With rVV10, we obtain for Si3Ge2 (space group R-3m) an atomic volume of 17.9 Å³ per atom.
With DFT (PBE), we obtain for ScInAl2O6 (space group R3) (under biaxial strain of -2% in the (0001) plane) an effective mass of electrons of 0.44 mₑ.
Calculations on GeSi2 (space group P3m1) with Tersoff (force field) yield a wavenumber of the lowest-lying optical phonon at the Brillouin zone centre (negative if imaginary) of 106.5 cm⁻¹.
With GW (G₀W₀@PBE), we obtain for In2PAs (space group P-4m2) (-0.8% biaxial strain in the (110) plane) a calculated energy band gap of 0.64 eV.
With r²SCAN+rVV10, we obtain for HfPt3Si4 (space group Pm) a density of states within about 0.2 eV of the Fermi energy of 0.437 states/eV per atom.
With HSEsol, we obtain for a sheet of ZrVSe2Te2 a calculated energy band gap of 0.00 eV.
Calculations on AlB3P4 (space group Imm2) with vdW-DF-cx (remark: doubtful) yield a density of states within about 0.2 eV of the Fermi energy of 0.048 states/eV per atom.
With MEAM (force field), we obtain for MnFeNi6 (space group Fm-3m) an atomic volume of 11.3 Å³ per atom.
With DFT (PBE), we obtain for 2H-GaAs a wavenumber of the lowest-lying optical phonon at the Brillouin zone centre (negative if imaginary) of 54.98 cm⁻¹.
Calculations on ZrSiC2 (space group P63mc) (-3% biaxial strain in the (0001) plane) with optB88-vdW yield a calculated energy band gap of 0.74 eV.
With rigid-ion Morse (force field), we obtain for MgZn5O6 (space group Cm) (ε_[100] = -1.2%, uniaxial) an E(ε) − E(0) of 0.521 meV/atom and a uniaxial stress (tension positive) of -1.189 GPa.
Measurements on unstrained PdCo (alloy, Fm-3m) find a saturation moment per atom of 1.165 μB (magnetic induction). Calculations on PdCo (space group P-3m1) (-3% equibiaxial strain in (0001), other strain components zero) with DFT (PBE) (remark: not the ground state) yield a net spin moment of 0.00 μB per atom.
With MS2, we obtain for a sheet of HfS2 a conduction band minimum below the vacuum level of 5.12 eV.
With PBE+D3(BJ), we obtain for In8Te2Se5S (space group P3m1) a calculated energy band gap of 0.24 eV.
With DFT (r2SCAN), we obtain for galena (PbS) (space group Fm-3m) (ε_[001] = +2.4%, uniaxial) a wavenumber of the lowest-lying optical phonon at the Brillouin zone centre (negative if imaginary) of -43.91 cm⁻¹.
Calculations on CaMnCO5 (space group Cm) with PBE+U yield an atomic volume of 13.6 Å³ per atom.
With DFT-LDA, we obtain for Fe3CoMnNi (space group P4mm) (under +2.4% shear between [001] and [110]) a spin polarization ratio near the Fermi energy of 2.80 %, a largest on-site spin moment of 1.505 μ_B, an E(ε) − E(0) of 3.626 meV/atom and a shear stress σ_s of 4.925 GPa.
With PET-MAD-S 1.6 (machine-learned potential), we obtain for TaNbO5 (space group Pmn21) (ε_[001] = +1.5%, uniaxial) an atomic volume of 14.0 Å³ per atom.
Experiment gives unstrained CoSe2 (Pa-3) a volume of 16.76 Å³/atom (diffraction). Calculations on pyrite-type CoSe2 (ε_[111] = +2%, uniaxial) with PET-MAD-S 1.6 (machine-learned potential) yield an atomic volume of 16.5 Å³ per atom.
With DFT (PBEsol), we obtain for Pb2ZrTaO6 (space group P4/mmm) (on the lattice of Ba2ZrTaO6) a density of states within about 0.2 eV of the Fermi energy of 0.445 states/eV per atom.
With rev-vdW-DF2, we obtain for TiSnS2Se2 (space group P3m1) a formation enthalpy of -0.83 eV atom⁻¹.
With DFT (PBE), we obtain for MgZn3Cd2O6 (space group Cm) (under biaxial strain of -2% in the (100) plane) a hole conductivity effective mass (directional harmonic mean) of 0.407 mₑ, an E(ε) − E(0) of 4.819 meV/atom and a mean in-plane normal stress in the tension-positive convention of -2.663 GPa.
Calculations on Co2SnWO7 (space group Cm) with DFT (PBE) (remark: doubtful: the gap is so narrow that the bands may be inverted) yield a hole conductivity effective mass (directional harmonic mean) of 4.572 mₑ.
Calculations on FeCo2Pt (space group Fm-3m) (on the lattice of FeCo2Ge) with DFT (r2SCAN) yield a density of states within about 0.2 eV of the Fermi energy of 0.770 states/eV per atom, an average Fermi velocity of 4.348 10⁵ m/s, a spin polarization ratio near the Fermi energy of -68.56 % and a largest on-site spin moment of 2.948 μ_B.